Computed values

Formula & Space group & System & Theory & Remark & Result & lab value \\
\hline
Si$_{2}$CGe & No. 8 & biaxially strained by -1.2% in the (010) plane & DFT-PBEsol & - & mean density of states in a window of roughly ±0.4 eV centred on E$_{F}$ 0.167 states/eV per atom; direction-averaged in-plane stress σ$_{ip}$ (positive for tension) -2.816 GPa & - \\
ZrSnS$_{4}$ & No. 115 & - & DFT (LDA) & - & formation energy from the elements -1.0 eV per atom & - \\
Pt4SiGe3 & Pm & +3% biaxial strain in the (001) plane & DFT-PBEsol & - & mean density of states in a window of roughly ±0.2 eV centred on E$_{F}$ 0.255 states/eV per atom; ΔE vs. the undeformed cell 19.47 meV per atom; direction-averaged in-plane stress σ$_{ip}$ (positive for tension) 6.324 GPa & - \\
CuZrH$_{6}$ & No. 166 & - & DFT-PBE & - & theoretical band-gap energy 0.0 eV & - \\
HfZr4N5 & Immm & - & DFT (LDA) & doubtful: it includes the strain energy of another functional's geometry & formation energy from the elements -2.2 eV per atom & - \\
Hf$_{2}$TiMoSi$_{2}$ & No. 11 & biaxially strained by +2.4% in the (010) plane & MACE-MPA-0 (machine-learned potential) & - & ΔE vs. the undeformed cell 15.37 meV per atom; direction-averaged in-plane stress σ$_{ip}$ (positive for tension) 5.998 GPa & - \\
K3Ta2NbO9 & P4/mmm & - & DFT-PBE & - & electron effective mass m* 0.39 mₑ & - \\
KLaZr$_{2}$O$_{6}$ & No. 38 & - & DFT (r2SCAN) & doubtful & electron effective mass m* 0.71 mₑ & - \\
LiInTe2 & Fd-3m & - & DFT-PBEsol & - & average volume per atom 26 Å^3/atom & - \\
cubic SrVO$_{3}$ & No. 221 & - & DFT-PBE & - & mean density of states in a window of roughly ±0.2 eV centred on E$_{F}$ 0.313 states/eV per atom; maximum site-projected spin moment 0.000 Bohr magnetons & - \\
KH2PO3S & Cm & - & PET-MAD-S 1.6 (machine-learned potential) & - & average volume per atom 14 Å^3/atom & volume 14.40 Å³/atom (293 K, diffraction) \\
CdI2-type zirconium diselenide & - & - & r²SCAN+D3(BJ) & - & formation energy from the elements -1.6 eV per atom & - \\
aluminum antimonide & No. 216 & - & DFT (r2SCAN) & - & ν$_{H}$ 0.256; empirical Vickers hardness estimate 4.905 GPa; polycrystalline P-wave velocity 4.861 km s⁻¹; transverse wave speed c$_{T}$ in a polycrystalline solid 2.784 km s⁻¹; Debye temperature derived from elastic moduli 298.1 K & Poisson's ratio 0.268 (isotropic average of measured elastic constants), Knoop hardness 4 GPa, longitudinal speed of sound 4.85 km/s (298 K), transverse speed of sound 2.84 km/s, Debye temperature 292 K \\
Si$_{5}$C$_{3}$ & No. 8 & +0.75% [001]/[010] shear strain & optB88-vdW & - & mean density of states in a window of roughly ±0.2 eV centred on E$_{F}$ 0.100 states/eV per atom; ΔE vs. the undeformed cell 0.285 meV per atom; shear stress τ 0.965 GPa & - \\
HfNb$_{5}$CN$_{5}$ & No. 156 & - & DFT (r2SCAN) & - & mean density of states in a window of roughly ±0.4 eV centred on E$_{F}$ 0.373 states/eV per atom & - \\
BeBrCl & No. 46 & +1% [001] uniaxial strain & revPBE+D3(BJ) & - & theoretical band-gap energy 6.0 eV & - \\
ordered In$_{0.5}$Al$_{0.5}$P$_{0.5}$Sb$_{0.5}$ & No. 160 & [11$\bar{2}$0] axis strained by +2%, remaining dimensions unchanged & MACE-MPA-0+D3(BJ) (machine-learned potential) & without LO-TO splitting & ω$_{max}$(Γ) 418 cm^-1 & - \\
SrFeO$_{2}$ & No. 123 & FM & WC & doubtful & formation energy from the elements -2.1 eV per atom & - \\
ordered Cd$_{0.25}$Hg$_{0.25}$Zn$_{0.5}$Te & No. 160 & biaxially strained by +0.75% in the (0001) plane & PET-OMAD-S (machine-learned potential) & - & average volume per atom 31 Å^3/atom & - \\
Pb3ZrHfSnO9 & Pm, monoclinic & -0.5% uniaxial strain parallel to [100] & DFT-PBEsol & - & unit-cell parameter a 5.883 angstrom; b 4.114 angstrom; lattice constant c 9.205 angstrom; calculated density 9.074 g/cc; average nearest-neighbour interatomic distance 2.100 angstrom; distance from hafnium to the closest atom in its first coordination shell 1.990 angstrom & - \\
Sr$_{2}$TiCrO$_{6}$ & No. 123 & -2.25% (001) biaxial strain, out-of-plane dimension fixed & DFT-PBE & - & magnetization M 0.2 μB/atom & - \\
zinc-blende aluminum phosphide & - & biaxially strained by -0.8% in the (001) plane & DFT (r2SCAN) & - & average volume per atom 20 Å^3/atom & - \\
Ca$_{2}$RuMnO$_{6}$ & No. 14 & - & PBE+U & - & magnetization M 0.1 μB/atom & - \\
VCoNiSi$_{6}$ & No. 107 & - & DFT-PBEsol & - & calculated density 4.642 g/cc; average nearest-neighbour interatomic distance 2.321 angstrom; unit-cell parameter a 3.602 angstrom; lattice constant c 18.59 angstrom; ⟨d⟩ from the V site to its 8 NNs 2.530 angstrom & - \\
ZrSnP$_{2}$I$_{2}$ & No. 6 & - & PBE+D3(BJ) & - & ⟨d⟩ from the Zr site to its 8 NNs 2.904 angstrom & - \\
Hf2TiVO8 & Pm & - & DFT-PBE & - & average volume per atom 19 Å^3/atom & - \\
CoPtAgAl & No. 216 & - & DFT-PBEsol & doubtful & mean density of states in a window of roughly ±0.2 eV centred on E$_{F}$ 0.882 states/eV per atom; maximum site-projected spin moment 0.859 Bohr magnetons & - \\
MgCuSbBr & No. 123 & - & DFT (LDA) & - & average volume per atom 22 Å^3/atom & - \\
ordered Ta$_{0.5}$Nb$_{0.5}$C & No. 227 & - & DFT-PBEsol & - & mean density of states in a window of roughly ±0.4 eV centred on E$_{F}$ 0.330 states/eV per atom; E − E(R$\bar{3}$m ordering) -0.043 meV per atom & - \\
WMoS4 & - & sheet & HSE06@PBE & - & ionisation energy 6.0 eV & - \\
HfTa$_{2}$Nb$_{2}$C$_{5}$ & No. 8 & - & PET-OMAD-S (machine-learned potential) & - & bulk modulus B$_{0}$ 279 GPa & - \\
TiTaW$_{2}$ & No. 164 & +2% [11$\bar{2}$0] uniaxial strain & DFT-PBE & - & mean density of states in a window of roughly ±0.4 eV centred on E$_{F}$ 0.998 states/eV per atom & - \\